DFT results

When TaPtSi [P6_3mc] is calculated with LDA, the E_f is -0.58 eV atom⁻¹.
We ran vdW-DF-C09 on PtNiS4 [P2/m] (remark: doubtful: it relaxed to a cell whose proportions differ from the given one's by over 8%) and found that its lowest optical-branch frequency at the BZ center (negative for an imaginary mode) is 143.4 cm⁻¹.
When BaSiO3 [R-3m] is calculated with PBEsol (remark: without LO-TO splitting), the highest Γ-point phonon frequency is 793 cm⁻¹.
When Y3In3Bi2O14 [C2] is calculated with PBEsol (remark: doubtful: the cell and its end members may not have kept one structure), the mixing energy relative to Y3BiO7 and In3BiO7 in the Cmcm structure is 11.67 meV atom⁻¹.
We ran HSE06 on SrMn2Sb2 [P-3m1] (remark: not the ground state; doubtful: it relaxed to a cell whose proportions differ from the given one's by over 8%) and found that its mean atomic volume is 29.6 A^3/atom.
We ran PBEsol on VAu4 [I4/mmm] ((001) plane strained biaxially by +1.5%) (remark: without LO-TO splitting) and found that its highest Γ-point phonon frequency is 247 cm⁻¹.
We ran HSE06 on LiTiNO [Pmmn] (remark: doubtful) and found that its harmonic average of the effective mass of holes over crystal directions is 0.366 m0.
We ran PBEsol on CaMgGa3 [I-4m2] and found that its incompressibility is 54 GPa.
When silver antimony sulfide [Pnma] is calculated with HSE06+D3(BJ), the calculated smallest direct gap is 2.177 eV, the harmonic average of the effective mass of holes over crystal directions is 1.312 m0, the polycrystalline shear modulus in the Voigt-Reuss-Hill approximation is 8.68 GPa, the Hill Young's modulus EH is 24.55 GPa, the ν (Hill average) is 0.414 and the longitudinal wave velocity of the polycrystalline aggregate is 3.276 km s⁻¹. Measurements on AgSbS2 (miargyrite, monoclinic, Cc) find a band gap of 1.72 eV (powder, diffuse reflectance spectroscopy).
We ran TASK on Hg2Zn3S4Se [I-4m2] and found that its calculated electronic band gap is 1.29 eV.
When wurtzite cadmium telluride [P6_3mc] ((11-20) plane strained biaxially by +0.75%) is calculated with MS1, the mean atomic volume is 35.4 A^3/atom. When unstrained CdTe (F-43m) is measured, the volume is 34.01 Å³/atom (diffraction).
We ran LDA on BeCd3Te4 [I-42m] and found that its E_f is -0.34 eV atom⁻¹.